Compound & Space group & System & experiment & Method & E_f [eV per atom] \\
\hline
distrontium iridium tetroxide & Cmce & - & - & DFT (r2SCAN) & -2.19 \\
HfTaO3N & P21 & - & - & r2SCANh & -2.96 \\
Li2Ni3SiO6 & C2/m & - & - & DFT (r2SCAN) & -1.88 \\
Sc17CO6N10 & C2/m & - & - & DFT (PBEsol) & -2.44 \\
SrTa2V2O11 & Cc & - & - & DFT (r2SCAN) & -2.97 \\
BeV4Se7S & R3m & - & - & DFT (r2SCAN) & -0.97 \\
Na2Cr3Hf4Si3O24 & P1 & - & - & DFT (r2SCAN) & -2.75 \\
AlGe & Pmma & - & - & DFT (r2SCAN) & 0.08 \\
MnFeO3 & P-1 & - & - & r2SCAN+U & -1.84 \\
L21 Cu2ZrIn & - & - & - & r2SCAN+rVV10 & -0.29 \\
Mn5FeAs4 & I222 & - & - & DFT (r2SCAN) & -0.31 \\
CsPaO3 & Pm-3m & - & - & DFT (r2SCAN) & -3.30 \\
TaW2B3 & Cmcm & - & - & r2SCAN+D4 & -0.57 \\
SmNi2Si2 & I4/mmm & - & - & DFT (r2SCAN) & -0.86 \\
YAc2RhO7 & Cmcm & - & - & DFT (r2SCAN) & -2.73 \\
ZnTi3O7 & Cc & - & - & HSEsol & -2.91 \\
HgCdS4 & P21/c & - & - & r2SCAN+rVV10 & -0.27 \\
CaFe2O4-type calcium gallate & - & spin-paired calculation & - & DFT (r2SCAN) & -2.44 \\
silica & R32 & - & SiO2 (P3221): formation enthalpy = -910.6 kJ/mol, or -3.146 eV/atom (298.15 K, CODATA key value) & DFT (PBEsol) & -2.83 \\
V2Mn3Fe4Si3 & P-3m1 & - & - & DFT (r2SCAN) & -0.34 \\
AgZn2GaTe4 & I-42m & - & - & DFT (r2SCAN) & -0.45 \\
ordered Hg0.5Cd0.5Te & P3m1 & - & - & DFT (r2SCAN) & -0.38 \\
Au3ZnGa3 & R3m & - & - & DFT (PBEsol) & -0.16 \\
D03 Fe3Be & Fm-3m & - & - & DFT (r2SCAN) & 0.01 \\
Ta4ReSi3 & I4/mcm & - & - & DFT (r2SCAN) & -0.59 \\
Be15CrO16 & P-4m2 & - & - & r2SCAN+U & -2.96 \\
NaMoO2 & P-1 & - & - & r2SCAN+U & -1.77 \\
CaHgO2 & Cmcm & - & - & r2SCAN0 & -1.83 \\
K2AuAl3Te6 & C2/c & - & - & DFT (r2SCAN) & -0.77 \\
Be2Ga4Sn2SiO14 & P31 & - & - & hybrid DFT (HSE06) & -2.14 \\
TiW7PdBi & P4/nmm & - & - & DFT (r2SCAN) & -0.12 \\
lanthanum orthoantimonate & P21/c & - & - & hybrid DFT (HSE06) & -2.42 \\